Simulation summary

* LiSr3IrO6 [R-3c, #167], point defect Co_Ir, substitution level 1/4: HSE06 net μ_spin per cell 8 μ_B, largest atomic spin magnetic moment 1.614 μ_B
* PtAg2 [P-3m1], (10-11) surface, 11.4 Å film: HISS (remark: doubtful: it includes the strain energy of another functional's geometry) specific surface energy 1.28 J m-2
* In3Ga5Se4S4 [P1], P substituting for S (site 2 of 4), 1 in 8: HSE06+D3(BJ) computed widest band gap in the vicinity of the Fermi level 0.807 eV, computed energy gap between occupied and unoccupied states 0.000 eV
* Zr5NiPt2 [P-4m2, #115]: r2SCAN calculated density 10.03 g/cm³, ⟨dNN⟩ 2.718 angstrom, lattice parameter a 5.333 angstrom, c lattice constant 5.270 angstrom, mean Pt–neighbor distance (2 nearest neighbors) 2.912 angstrom, mean Ni–neighbor distance (2 nearest neighbors) 2.635 angstrom
* Nb2Co3Al [P6_3/mmc, #194]: r2SCAN stiffness matrix element C33 364.4 GPa, stiffness matrix element C44 44.53 GPa, polycrystalline Poisson's ratio ν (Hill average) 0.330, polycrystalline longitudinal sound velocity 6.360 km/s, speed of sound (shear waves, polycrystal) 3.203 km/s, Debye temperature ΘD from the average sound velocity 454.5 K
* (101) ScAgTe2 surface [P-42_1m, #113], 15.1 Å thick film: HSE06 ionization energy 5.44 eV
* WPd12In3 [P4/mmm, #123], neutral point defect Vac_Pd (site 2 of 5), cell size N_atoms = 32: PBEsol near-Fermi-level density of states (DOS, window half-width ≈ 0.4 eV) 0.512 states/eV per atom
* MgPbSSe [P-6m2], (11-20) surface, 4.0 Å film: PBEsol specific surface energy 0.24 J m-2
* Na2YBiTe4 [P2/m, #10], point defect Sn_Bi, substitution level 1/4: r2SCAN substitutional energy 0.50 eV
* ordered MoAs0.75P0.25 [Pm, #6], neutral point defect As_i, 32 atoms per supercell, pure elements as reference: PET-OMat-S (machine-learned potential) defect formation energy 4.01 eV
* RuFeIrSi [F-43m], (110) surface, 8.3 Å film: r2SCAN ⟨dNN⟩ 2.495 angstrom, extent of the slab's atomic coordinates along the surface normal 6.540 angstrom, minimum distance between any two atoms 2.433 angstrom
* RuSn4 [Ccce]: optB86b-vdW (remark: doubtful) near-Fermi-level density of states (DOS, window half-width ≈ 0.2 eV) 0.524 states/eV per atom
* (11-20) AuAg3In surface [R3m, #160], 7.4 Å thick film: HSE06 (remark: doubtful: it includes the strain energy of another functional's geometry) specific surface energy 0.63 J m-2
* Ruddlesden-Popper Sr2TiO4 [I4/mmm], Gd substituting for Sr, 1 in 10: r2SCANh computed widest band gap in the vicinity of the Fermi level 3.003 eV, computed energy gap between occupied and unoccupied states 0.000 eV; vs measured: undoped Sr2TiO4 (Ruddlesden-Popper n=1 layered perovskite, tetragonal, I4/mmm): band gap = 3.33 eV (powder, UV-Vis diffuse reflectance)
* Ag4TeO4S [P213], Br substituting for S, 1 in 4: HSE06 computed widest band gap in the vicinity of the Fermi level 1.214 eV, computed energy gap between occupied and unoccupied states 0.000 eV
* (110) In2GeSTe2 surface [I4mm, #107], 11.8 Å thick film: r2SCAN+SOC (remark: doubtful) near-Fermi-level density of states (DOS, window half-width ≈ 0.2 eV) 0.285 states/eV per atom
* (001) scheelite-type EuMoO4 surface, 8.6 Å thick film: PBEsol CBM depth below vacuum 3.74 eV
* Sc3C [R-3m, #166]: MACE-MPA-0 (machine-learned potential) lowest zone-center optical phonon frequency (negative if imaginary) 61.58 cm^-1
* AuAg5 [P4/mmm]: r2SCAN+SOC (remark: doubtful: it includes the strain energy of another functional's geometry) formation enthalpy -0.03 eV per atom
* antiperovskite Co4N, point defect Sn_Co (12-fold site), substitution level 1/32: MVS near-Fermi-level density of states (DOS, window half-width ≈ 0.4 eV) 0.940 states/eV per atom, near-EF spin polarization -84.49 %, net μ_spin per cell 52.81 μ_B, largest atomic spin magnetic moment 2.042 μ_B
* (100) W5Ag3 surface [Immm, #71], 8.3 Å thick film: LDA (remark: doubtful: it includes the strain energy of another functional's geometry) specific surface energy 2.83 J m-2
* BaCuCrAs2 [I-4m2, #119]: PBEsol average volume per atom 20.8 A^3/atom
* Na2AcYSe4 [P2/m, #10], point defect Cd_Na (site 1 of 2), substitution level 1/8: PBEsol substitutional energy 2.25 eV
* BaAuZn2Ga [I4mm, #107], neutral point defect Vac_Au, cell size N_atoms = 25: r2SCAN mean outward displacement of first-shell atoms from the defect site 0.278 angstrom, displacement d_max of the most displaced host atom 0.288 angstrom
* (100) InGa3Al2As6 surface [C2, #5], 18.2 Å thick film: r2SCAN+D3(BJ)-ATM (remark: doubtful: it includes the strain energy of another functional's geometry) specific surface energy 0.89 J m-2
* pseudobrookite-type MgTi2O5: r2SCAN-L (remark: doubtful: it includes the strain energy of another functional's geometry) formation enthalpy -3.21 eV per atom; vs measured: formation enthalpy = -2509.3 kJ/mol (298 K, solution calorimetry)
* (11-20) Ir2CoAl surface [P3m1, #156], 6.8 Å thick film: HSE06 magnetization M 0.52 μB per atom
* GeAs2Te4 [R-3m], Cl substituting for Ge, 1 in 4: r2SCAN+rVV10 substitutional energy 0.10 eV
* Sc4P3Te [P63/mmc], N substituting for P (site 1 of 2), 1 in 18: r2SCAN near-Fermi-level density of states (DOS, window half-width ≈ 0.4 eV) 0.261 states/eV per atom
* ScInAlN3 [C2/c], (010) surface, 4.7 Å film: TM (remark: doubtful: it includes the strain energy of another functional's geometry) specific surface energy 2.47 J m-2
* (10-10) CaNi2Ga surface [P6_3/mmc, #194], 10.6 Å thick film: HISS (remark: doubtful: it includes the strain energy of another functional's geometry) specific surface energy 1.56 J m-2
* OsClBr3 [Cc], Fe substituting for Os, 1 in 6: HISS computed widest band gap in the vicinity of the Fermi level 0.849 eV, computed energy gap between occupied and unoccupied states 0.849 eV, net μ_spin per cell 16 μ_B, largest atomic spin magnetic moment 4.058 μ_B